{"formula": "K4SnS4", "sg": "P-43m", "xc": "PET-MAD-S 1.6 (machine-learned potential)", "lowest optical-branch frequency at the BZ center (negative for an imaginary mode) [cm^-1]": 64.65}
{"formula": "Co7Mo3Ti3", "sg": "R3m", "case": "-0.75% biaxial strain in the (11-20) plane", "xc": "r²SCAN+rVV10", "D(E) averaged from about 0.4 eV below to about 0.4 eV above E_F [states/eV per atom]": 1.250, "total energy per atom referenced to zero strain [meV/atom]": 2.001, "mean in-plane stress (negative in compression) [GPa]": -3.557}
{"formula": "Ir2La", "sg": "Fd-3m", "xc": "PBEsol", "atomic volume [Å^3/atom]": 19, "measured": "volume = 18.92 Å³/atom (diffraction)"}
{"formula": "ordered Sc0.75In0.25N", "sg": "Cmmm", "xc": "PBEsol", "electron effective mass [m₀]": 0.28}
{"formula": "FeSr2TeO6", "sg": "Fm-3m", "xc": "PBEsol", "formation energy [eV atom⁻¹]": -2.0}
{"formula": "PdCo2Fe", "sg": "P4mm", "xc": "SevenNet-0 (machine-learned potential)", "formation energy [eV atom⁻¹]": 0.1}
{"formula": "ordered Ge0.2Si0.8C", "sg": "I-4m2", "case": "-2.4% uniaxial strain along [110]", "xc": "PBEsol", "computed direct gap E_g,dir [eV]": 1.407}
{"formula": "ordered Ta0.5Nb0.5N", "sg": "P-6", "case": "-1% biaxial strain in the (0001) plane", "xc": "PBEsol", "atomic volume [Å^3/atom]": 11}
{"formula": "ordered Ga0.5Al1.5O3", "sg": "R3", "xc": "PBEsol", "remark": "doubtful", "m_h* (harmonic average over directions) [m₀]": 1.742}
{"formula": "WCu2S2Se2", "sg": "P2", "case": "+4.5% uniaxial strain along [010]", "xc": "GW (G0W0 from PBE)", "computed direct gap E_g,dir [eV]": 2.335}
{"formula": "Nb2ZrMoO8", "sg": "Pmm2", "case": "-1.5% uniaxial strain along [010]", "xc": "MACE-MPA-0 (machine-learned potential)", "total energy per atom referenced to zero strain [meV/atom]": 1.315, "stress along the uniaxial loading direction (positive for tension) [GPa]": -2.521}
{"formula": "calcite-type magnesium carbonate", "case": "+1% biaxial strain in the (0001) plane", "xc": "PET-MAD-S 1.6 (machine-learned potential)", "remark": "without LO-TO splitting", "highest-frequency Γ mode without LO–TO splitting [cm^-1]": 1432, "measured": "unstrained MgCO3 (R-3c): highest zone-centre phonon = 1446 cm⁻¹ (single crystal, Raman)"}
{"formula": "HfSeS", "sg": "P-3m1", "case": "-1.5% biaxial strain in the (0001) plane", "xc": "LDA", "atomic volume [Å^3/atom]": 21}
{"formula": "Sc5In2N7", "sg": "I4/mmm", "case": "-1.5% uniaxial strain along [001]", "xc": "PBE", "atomic volume [Å^3/atom]": 12}
{"formula": "HfTiN2", "sg": "P4/mmm", "xc": "PBEsol", "density ρ [g/cm³]": 10.11, "average nearest-neighbour interatomic distance [Å]": 2.183, "unit-cell parameter a [Å]": 3.094, "lattice parameter c [Å]": 4.366, "average distance from the Hf site to its 6 nearest neighbors [Å]": 2.186}
{"formula": "ordered Mg0.125Zn0.875Se", "sg": "Pm", "xc": "PBEsol", "electron effective mass [m₀]": 0.10}